| formula | symmetry | observed | functional | remark | lattice constant a [Å] |
|---|---|---|---|---|---|
| L12 Co3Ti | Pm-3m | a = 3.612 Å (295 K) | DFT (r2SCAN) | doubtful | 3.587 |